Computed values

In2ScGaO6 (R3) by PBEsol -> E_form -2.17 eV atom⁻¹
Bi4SeS5 (Pm), 2D form, 1-layer by PBE+D3(BJ) (remark: doubtful) -> E_vac − E_VBM 6.15 eV
TiTa3C4 (Pmmm), hafnium replacing tantalum (site 2 of 2), 1 out of 12 by r2SCAN -> substitution energy -0.78 eV
Na2Mg2SbAs (Pmma), Se substituting for Sb, 1 in 4 by PBE (remark: doubtful: it includes the strain energy of another functional's geometry) -> substitution energy -0.43 eV
HfNi2GaAs (I4mm) by PBEsol -> D(E) averaged from about 0.2 eV below to about 0.2 eV above E_F 0.600 states/eV per atom
FeB-type ZrSi by PET-OMAD-S (machine-learned potential) -> cell volume per atom 17.3 Å^3/atom; vs observed: volume 17.41 Å³/atom (diffraction)
Li2AuP (P-3m1), neutral gold vacancy defect, +1.2% biaxial epitaxial strain on (0001) (ordered-phase indexing), 72-atom simulation cell, elemental phases as reference by RPBE+D3 (remark: doubtful: it includes the strain energy of another functional's geometry) -> ΔE_f 0.64 eV
SiGeO4 (P6_3mc) by PBEsol -> density 2.359 g cm⁻³, mean nearest-neighbor separation 1.638 Å, lattice parameter along the a axis 5.475 Å, lattice parameter c 8.935 Å, average distance between Si and its 4 nearest neighbours 1.619 Å, average distance between Ge and its 4 nearest neighbours 1.733 Å